| Compound | Symmetry | System | Method | Remark | Result | lab value |
|---|---|---|---|---|---|---|
| Al2Ga3N2As3 | R3m, #160 | - | DFT-r2SCAN | doubtful: it includes the strain energy of another functional's geometry | formation energy -0.3 eV per atom | - |
| Pt3Ta5Si8 | Pm, #6 | - | DFT-r2SCAN | - | density of states within about 0.4 eV of the Fermi level 0.355 states/eV per atom | - |
| Mn2LaSi2 | I4/mmm, #139 | under biaxial strain of +3% in the (001) plane, other dimensions fixed | DFT-PBEsol | - | net magnetic moment 0.7 μB per atom | unstrained Mn2LaSi2 (ThCr2Si2 type, I4/mmm): saturation moment per atom 0.616 μB (powder, 4.2 K, at 20 kOe, Faraday method) |
| Pd3CoB2 | Fmm2, #42 | - | DFT-PBEsol | - | density of states within about 0.2 eV of the Fermi level 0.629 states/eV per atom; spin polarisation near the Fermi level -30.74 %; largest spin moment on one atom 1.161 μB | - |
| SnHfS3Se | Cm, #8 | (001) biaxial strain, ε = +2% | rev-vdW-DF2 | doubtful | density of states within about 0.2 eV of the Fermi level 0.146 states/eV per atom | - |
| NbInO2S2 | P21, #4 | - | DFT-PBEsol | - | static dielectric constant 23 | - |
| Cu5Tl3O4 | C2, #5 | - | DFT-r2SCAN | doubtful | hole mass (harmonic mean over directions) 1.006 m_e | - |
| InCuAsCl | - | atomically thin sheet | DFT (LDA) | - | mean distance to the nearest neighbour 2.468 Å; height between the outermost atoms 3.960 Å; lattice constant a 3.991 Å; mean distance from the In site to its 7 nearest neighbours 2.933 Å | - |
| Sc2BiLaO6 | P-3m1, #164 | - | DFT-PBEsol | - | density 6.053 g/cm³; mean distance to the nearest neighbour 2.122 Å; lattice constant a 3.678 Å; lattice constant c 12.50 Å; mean distance from the Bi site to its 6 nearest neighbours 2.391 Å | - |
| PdFe | Pm-3m | on the lattice of CoFe | AM05 | - | net magnetic moment 1.6 μB per atom | unstrained Fe0.5Pd0.5 (alloy, Fm-3m): saturation moment per atom 1.586 μB |
| SnSi2O6 | C2, #5 | +2% axial strain along [001] at fixed cross-section | rigid-ion Morse (force field) | - | energy relative to the unstrained cell 1.036 meV/atom; uniaxial stress, positive in tension 1.131 GPa | - |
| WVN2 | P4/mmm, #123 | - | rSCAN | - | net magnetic moment 0.4 μB per atom | - |
| boron nitride | P-6m2, #187 | - | PBE0@PBE | - | calculated band gap 6.4 eV | optical gap 6.04 eV (deep-UV cryogenic micro-photoluminescence of the exciton) |
| LaY3O6 | P3m1 | - | DFT-r2SCAN | - | hole mass (harmonic mean over directions) 1.172 m_e | - |
| Co21V2B6 | Fm-3m, #225 | - | DFT-PBE | - | formation energy -0.2 eV per atom | - |
| red copper oxide | Pn-3m, #224 | - | DFT-r2SCAN | without LO-TO splitting | highest zone-center phonon frequency 654 cm⁻¹ | highest zone-centre phonon 605 cm⁻¹ (cuprite, single crystal, infrared reflectance with Kramers-Kronig transformation) |
| Ru4SnSi3 | R3 | - | PET-OMAD-S (machine-learned potential) | - | volume 14 Å³ per atom | - |
| MgSr2BaGe2O8 | P-3m1, #164 | (0001) biaxial strain, ε = -3% | DFT-PBE | - | lattice constant a 5.513 Å; lattice constant c 7.271 Å; density 5.293 g/cm³; mean distance to the nearest neighbour 1.945 Å; shortest distance from Ba to its first shell of neighbours 2.837 Å; longest distance from Ba to its first shell of neighbours 2.837 Å | - |
| WSSe | - | atomically thin sheet, isotropic in-plane strain of +0.5% | DFT-PBE | - | energy relative to the unstrained cell 0.664 meV/atom; mean in-plane stress, positive in tension 0.770 N/m | - |
| PX-phase lead(II) titanate | - | under biaxial strain of -2.25% in the (110) plane, other dimensions fixed | DFT-PBE | - | mean distance to the nearest neighbour 1.920 Å; shortest distance from Ti to its first shell of neighbours 1.771 Å; longest distance from Ti to its first shell of neighbours 1.930 Å | - |
| Zr5C2N3 | C2/m, #12 | - | r2SCAN+rVV10 | - | calculated band gap 0.0 eV | - |
| MgZn3O4 | P3m1 | -2.4% biaxial strain in the (0001) plane | PET-OMAD-S+D3(BJ) (machine-learned potential) | - | energy relative to the unstrained cell 9.075 meV/atom; mean in-plane stress, positive in tension -5.195 GPa | - |
| NaSi2N3 | Cmc21 | -1.6% uniaxial strain along [010] | DFT-HSE06 | - | calculated band gap 5.8 eV | - |
| Al3Ga3P5As | Pmm2, #25 | - | DFT-PBE | - | bulk modulus 77 GPa | - |
| Al3AuHf2 | R-3m, #166 | - | PW91 | - | calculated band gap 0.0 eV | - |
| Ti2GeSi3 | Aem2 | - | DFT (LDA) | - | volume 14 Å³ per atom | - |
| CrPb2Tl2O6 | I4/mmm, #139 | same cell size and shape as Tl2Pb2CuO6 | DFT-r2SCAN | - | net magnetic moment 0.2 μB per atom | - |
| zinc-blende indium monophosphide | F-43m, #216 | [110], [001] shear strain component = +2.4% | Vashishta (force field) | - | lowest optical phonon at the zone centre (negative if imaginary) 317.6 cm⁻¹ | - |
| In3AlSb2As2 | C2 | -0.8% biaxial strain in the (100) plane | DFT-r2SCAN | - | volume 30 Å³ per atom | - |
| fcc nickel | - | in the ferromagnetic phase | DFT-r2SCAN | - | net magnetic moment 0.7 μB per atom | Ni (Fm-3m): saturation moment per atom 0.62 μB (experimental value quoted from the CRC Handbook) |
| In2Li | P-3m1, #164 | - | DFT-r2SCAN | - | lowest optical phonon at the zone centre (negative if imaginary) 38.17 cm⁻¹ | - |
| K2Hg2BiSb | P-6m2 | at 3 GPa | DFT-PBEsol | - | lattice constant a 4.834 Å; density 7.452 g/cm³; mean distance to the nearest neighbour 3.042 Å; shortest distance from Sb to its first shell of neighbours 2.791 Å; longest distance from Sb to its first shell of neighbours 2.791 Å; change in volume -14.42 % | - |